{"formula": "In1 Pd2 Yb2", "sg": "P4/mbm, No. 127", "case": "Pb substitutional on In (Pb_In), site fraction 1/6", "xc": "PBEsol", "remark": "doubtful", "electronic DOS in a window of about ±0.4 eV centered on the Fermi energy [states/eV per atom]": 0.385}
{"formula": "Au1 Bi2 Sn1", "sg": "Pmmn, No. 59", "case": "(100) surface plane, 3.9 Å thick film", "xc": "HSE06", "remark": "doubtful: it includes the strain energy of another functional's geometry", "surface energy per unit area [J/m^2]": 0.4}
{"formula": "Sn2 Te1", "sg": "P21/m, No. 11", "xc": "optB88-vdW", "electronic DOS in a window of about ±0.4 eV centered on the Fermi energy [states/eV per atom]": 0.214}
{"formula": "Au3 Mg2 Y3 Zn1", "sg": "Cm, No. 8", "case": "neutral vacancy on the Au sublattice (V_Au) (next to 2 Mg, 6 Y and 1 Zn), vs. pure elements, 27 atoms/cell", "xc": "SevenNet-l3i5 (machine-learned potential)", "formation enthalpy [eV]": 2.2}
{"formula": "Sr2Ir2Sn", "sg": "C2/c", "case": "(010) surface, 9.1 Å film", "xc": "r2SCAN", "electronic DOS in a window of about ±0.2 eV centered on the Fermi energy [states/eV per atom]": 0.527}
{"formula": "Cl6 Cu2 Mo1", "sg": "R-3, No. 148", "case": "isolated sheet, 2L", "xc": "rev-vdW-DF2", "cleavage energy [J/m^2]": 0.3}
{"formula": "In1 La1 O1 Y2", "sg": "P4/mmm, No. 123", "xc": "r2SCAN", "electronic DOS in a window of about ±0.4 eV centered on the Fermi energy [states/eV per atom]": 0.660}
{"formula": "Ta1 Zn3", "sg": "P63/mmc, No. 194", "case": "(0001) surface plane, 20.0 Å thick film", "xc": "SevenNet-l3i5 (machine-learned potential)", "surface energy per unit area [J/m^2]": 1.2}
{"formula": "Co4 Cu1 Sc5", "sg": "P4/mmm, No. 123", "case": "(110) surface plane, 6.5 Å thick film", "xc": "r2SCAN+rVV10", "surface energy per unit area [J/m^2]": 2.0}
{"formula": "orthorhombic SrNbO3", "xc": "SevenNet-0 (machine-learned potential)", "cell volume per atom [Å³ per atom]": 14, "measured": "volume = 13.07 Å³/atom (diffraction)"}
{"formula": "Ga2 In2 P1 Sb3", "sg": "P3m1, No. 156", "case": "(11-20) surface plane, 8.7 Å thick film", "xc": "HSE06", "valence band maximum below the vacuum level [eV]": 5.2}
{"formula": "F8 La1 Pd2", "sg": "C2/m, No. 12", "case": "Rh substitutional on Pd (Rh_Pd), site fraction 1/6", "xc": "PBEsol", "remark": "doubtful: the cells may be in different spin or electronic states, so their differences needn't come from the stated change", "electronic DOS in a window of about ±0.4 eV centered on the Fermi energy [states/eV per atom]": 0.231}
{"formula": "Cu2 Pt7", "sg": "P-31m, No. 162", "case": "Fe substitutional on Cu (Fe_Cu), site fraction 1/6", "xc": "PBEsol+DMFT", "largest persistent d-electron local moment in the paramagnet [Bohr magnetons]": 3.334, "maximum equal-time d-shell moment [Bohr magnetons]": 3.437}
{"formula": "S1 Se1 Si1", "sg": "P-1, No. 2", "case": "As substitutional on S (As_S), site fraction 1/12", "xc": "HSE06+D3(BJ)", "remark": "doubtful", "computed widest band gap in the vicinity of the Fermi level [eV]": 1.679}
{"formula": "Ag2 Cu1 P1 Se4", "sg": "I-4, No. 82", "case": "Si substitutional on P (Si_P), site fraction 1/5", "xc": "PBEsol+U", "computed widest band gap in the vicinity of the Fermi level [eV]": 0.381, "computed highest occupied to lowest unoccupied eigenvalue gap [eV]": 0.000}
{"formula": "Cu1 Pd4 Sn1", "sg": "C2/m, No. 12", "case": "(010) surface plane, 17.2 Å thick film", "xc": "r2SCAN", "mean nearest-neighbor separation [Å]": 2.702, "height difference between the highest and lowest nuclei in the film [Å]": 15.69, "shortest interatomic contact [Å]": 2.673}
{"formula": "Mg4 Nb1 Rh5", "sg": "P4/mmm, No. 123", "case": "(101) surface plane, 12.2 Å thick film", "xc": "r2SCAN", "surface energy per unit area [J/m^2]": 2.0}
{"formula": "Cr1 Nb2 Sb5 Ti8", "sg": "C2, No. 5", "xc": "r2SCAN", "unit cell dimension a [Å]": 11.74, "unit-cell edge length b [Å]": 10.47, "unit cell dimension c [Å]": 5.311}
{"formula": "Mo1 Ni4 Ru3", "sg": "Cm, No. 8", "case": "neutral B interstitial defect (B_i), vs. pure elements, 24 atoms/cell", "xc": "r2SCAN", "formation enthalpy [eV]": 0.5}
{"formula": "Si3 Ti5", "sg": "P63/mcm, No. 193", "case": "Hf substitutional on Ti (Hf_Ti) (8-fold site), site fraction 1/30", "xc": "PET-OMAD-S (machine-learned potential)", "substitution energy [eV]": 0.6}
{"formula": "Al2 Ga1 N4 Y1", "sg": "Pm, No. 6", "case": "neutral vacancy on the N sublattice (V_N) (next to 1 Al, 2 Ga and 1 Y), vs. pure elements, 32 atoms/cell", "xc": "r2SCAN", "formation enthalpy [eV]": 3.2}
{"formula": "fergusonite DyNbO4", "case": "(010) surface plane, 5.5 Å thick film", "xc": "PBEsol", "net magnetization [Bohr magnetons per atom]": 0.8}
{"formula": "Mo3 S4 Se4 Ta1", "sg": "P1, No. 1", "case": "Te substitutional on Se (Te_Se) (site 3 of 4), site fraction 1/8", "xc": "r2SCAN+D3(BJ)", "electronic DOS in a window of about ±0.4 eV centered on the Fermi energy [states/eV per atom]": 0.283}
{"formula": "Al4P3As", "sg": "P3m1", "case": "(11-20) surface, 7.8 Å film", "xc": "r2SCAN", "valence band maximum below the vacuum level [eV]": 6.0}
{"formula": "Al1 Ga5 N4 P2", "sg": "R3, No. 146", "case": "B substitutional on Ga (B_Ga) (next to 4 N), site fraction 1/10", "xc": "vdW-DF3-opt1", "remark": "doubtful: it includes the strain energy of another functional's geometry", "substitution energy [eV]": 2.5}
{"formula": "Au2 In1 Ti3", "sg": "P4/mmm, No. 123", "case": "neutral interstitial In (In_i), vs. pure elements, 24 atoms/cell", "xc": "PBEsol", "remark": "doubtful: two programs disagree under PBEsol", "formation enthalpy [eV]": 4.4}
{"formula": "Cl1 Sc1 Se1", "sg": "Pmmn, No. 59", "case": "isolated sheet, 3L", "xc": "EV93", "electron affinity (EA) [eV]": 4.2}
{"formula": "Al1 Cl4 Cu1", "sg": "I-4, No. 82", "case": "Ti substitutional on Al (Ti_Al), site fraction 1/5", "xc": "PBEsol+SOC", "net μ_spin per cell [Bohr magnetons]": 1, "largest local magnetic moment (spin contribution) [Bohr magnetons]": 0.853, "maximum absolute site-resolved orbital moment m_orb [Bohr magnetons]": 0.037}
{"formula": "A15 V3Pd", "case": "As substitutional on Pd (As_Pd), site fraction 1/8", "xc": "vdW-DF3-opt2", "substitution energy [eV]": -1.4}
{"formula": "β-Na2ThF6", "case": "(10-10) surface plane, 5.2 Å thick film", "xc": "HSE06", "surface energy per unit area [J/m^2]": 0.3}
{"formula": "Nb3 Ru3 V2", "sg": "Amm2, No. 38", "xc": "PET-OMat-S (machine-learned potential)", "incompressibility [GPa]": 220}
{"formula": "Co3 Ga4 Mn1", "sg": "P4/mmm, No. 123", "case": "Ni substitutional on Co (Ni_Co) (8-fold site), site fraction 1/12", "xc": "PBEsol", "unit cell dimension a [Å]": 2.782, "unit cell dimension c [Å]": 12.20, "average distance from the dopant site to its 8 nearest neighbors [Å]": 2.477, "relative change in volume per atom [%]": 0.289}